Simulation summary

Within MS2, B2 GaCo is found to have a V/N of 11.3 A^3/atom. Experiment gives GaCo (Pm-3m) a volume of 11.98 Å³/atom (diffraction). YGa2 (space group P6/mmm) was studied in BEEF-vdW, where its V/N equals 21.2 A^3/atom. When it is measured, the volume is 21.10 Å³/atom (diffraction). rock-salt zirconium carbide (space group #225) was studied in LDA, where its V/N equals 12.5 A^3/atom. Experimentally, it has a volume of 12.98 Å³/atom (298 K, diffraction). rhombohedral GaLu2Te (space group #166) was studied in PBEsol, where its V/N equals 24.7 A^3/atom. Within PET-OMAD-S (machine-learned potential), Sc4C2SSe (space group P-6m2) is found to have a V/N of 15.4 A^3/atom. Within WC, ZnInGaSe4 (space group I-4) is found to have a V/N of 24.8 A^3/atom. Within r²SCAN, monoclinic InGe2 (space group #12) is found to have a V/N of 21.3 A^3/atom. Within r2SCAN+D3(BJ), orthorhombic PtPO2F6 (space group #65) is found to have a V/N of 12.7 A^3/atom. KCuC2 (space group P42/mmc) was studied in HSE06, where its V/N equals 23.7 A^3/atom. In experiments on it, the volume is 22.92 Å³/atom (diffraction). monoclinic Zn3Cd3S2Te4 (space group #8) (+0.5% biaxial strain in the (001) plane) was studied in PET-OMAD-S (machine-learned potential), where its V/N equals 28.0 A^3/atom. cristobalite-type boron phosphate (at 12 GPa) was studied in PBEsol, where its V/N equals 9.0 A^3/atom. Experimentally, BPO4 (I-4) at ambient pressure has a volume of 10.38 Å³/atom (diffraction). Within r2SCAN+D3(BJ), rhombohedral Sr2SI2 (space group #166) is found to have a V/N of 36.9 A^3/atom.